When a (111) slab of TiPt₃ intermetallic (thickness of about 9 Å, with substitution of the outermost Pt by In) is calculated with WC (remark: doubtful), the density of states within about 0.2 eV of the Fermi level is 0.454 states/eV per atom.
When tin-site lead (next to 4 Au and 2 Cu) in AuCuSnBi intermetallic (Pmm2) (x_Pb = 12.5%) is calculated with vdW-DF, the density of states within about 0.4 eV of the Fermi level is 0.412 states/eV per atom.
We ran DFT (PBE) on 3R-Ta₂CS₂ (R-3m) and found that its density of states within about 0.2 eV of the Fermi level is 0.262 states/eV per atom.
We ran rVV10 on a sheet of Bi5SbTe9 (Cm) (1 layer) and found that its electron affinity is 4.63 eV.
When a (010)-oriented Ga₃AsSb₂ surface (Imm2) (6.4 Å slab) is calculated with MACE-MPA-0 (machine-learned potential), the surface energy is 0.40 J/m².
We ran r2SCAN+D3(BJ)-ATM on neutral interstitial lithium in body-centered tetragonal ZnO (32 atoms per supercell, pure elements as reference) (remark: doubtful: it includes the strain energy of another functional's geometry) and found that its formation energy is -0.47 eV.
We ran HSEsol on the (0001) face of 4H diamond (C) (8.3 Å slab, dangling bonds saturated with H) and found that its ionization energy is 4.17 eV.
We ran TPSS on neutral interstitial hydrogen in Al₈As₇Sb (Pm) (32-atom simulation cell) (remark: doubtful) and found that its net spin moment of the cell is 0.238 μB and its largest spin moment on one atom is 0.029 μB.
We ran PET-OMat-S (machine-learned potential) on the (11-20) face of CdHgZn₂S₄ (cadmium mercury zinc sulfide) (P3m1) (10.0 Å slab) and found that its surface energy is 0.23 J/m².
When oxygen-site nitrogen (site 5 of 6) in MgZnO₂ (magnesium zinc oxide) (P3m1) (1 out of 18) is calculated with DFT (PBEsol), the lattice constant a is 3.263 Å, the lattice constant c is 15.57 Å, the mean distance from the doped site to its 4 nearest neighbours is 2.047 Å and the change in volume per atom is 0.883 %.
We ran MACE-MPA-0+D3(BJ) (machine-learned potential) on an ultrathin sheet of Hf₂SSe₃ (Pm) (1 monolayer) and found that its cleavage energy is 0.44 J/m².
When aluminum-site germanium in D0c Pt₃Al (1 out of 8) is calculated with DFT (PBE), the substitution energy is 1.48 eV.
We ran DFT (PBEsol) on Hf₂NiCu intermetallic (Amm2) and found that its volume is 16.1 Å³ per atom.
When a (010)-oriented black orthorhombic CsPbI₃ surface (9.8 Å slab) is calculated with DFT (PBE), the ionization energy is 5.77 eV. Experimentally, CsPbI3 (orthorhombic perovskite, Pnma) has an ionisation energy of 6.25 eV (film, UPS with fitted band onset).
When AlN (aluminum nitride) (F-43m) is calculated with GW (G0W0@PBE), the theoretical band gap is 4.75 eV. Experiment gives it a band gap of 5.4 eV (zincblende, 0 K).
When the (110) surface of L10 NiCu (P4/mmm) (6.9 Å film) is calculated with r2SCAN meta-GGA, the work function is 4.83 eV.